Calculations on KPb2 (#227) with PET-OMat-S (machine-learned potential) yield a volume of 36.7 Å³/atom. Measurements on KPb2 (P63/mmc) find a volume of 34.44 Å³/atom (diffraction).